Calculated properties

* fluorite-type PtSn2: GGA-PBE (remark: without LO-TO splitting) highest phonon wavenumber at q = 0 (without LO–TO splitting) 132 1/cm
* α-lithium aluminum hexahydride, uniaxial [0001] strain of +1%: GGA-PBEsol (remark: without LO-TO splitting) highest phonon wavenumber at q = 0 (without LO–TO splitting) 1621 1/cm [experimental value: unstrained Li3AlH6 (R-3): highest zone-centre phonon 1604 cm⁻¹ (Raman)]
* cubic sodium tetraselenophosphate: DFT-LDA (remark: without LO-TO splitting) highest phonon wavenumber at q = 0 (without LO–TO splitting) 402 1/cm
* Co4GeSi3 [R3], under 16 GPa: SevenNet-0 (machine-learned potential) (remark: without LO-TO splitting) highest phonon wavenumber at q = 0 (without LO–TO splitting) 459 1/cm
* MoSi3C4 [P3m1]: r2SCAN meta-GGA (remark: without LO-TO splitting) highest phonon wavenumber at q = 0 (without LO–TO splitting) 844 1/cm
* CuInNi [P3m1]: MACE-MPA-0 (machine-learned potential) (remark: without LO-TO splitting) highest phonon wavenumber at q = 0 (without LO–TO splitting) 191 1/cm
* GeSi6Sn [P-42m]: PET-OMat-S (machine-learned potential) (remark: without LO-TO splitting) highest phonon wavenumber at q = 0 (without LO–TO splitting) 461 1/cm
* half-Heusler HfNiSn [F-43m], -1.5% uniaxial strain along [111]: GGA-PBE (remark: without LO-TO splitting) highest phonon wavenumber at q = 0 (without LO–TO splitting) 230 1/cm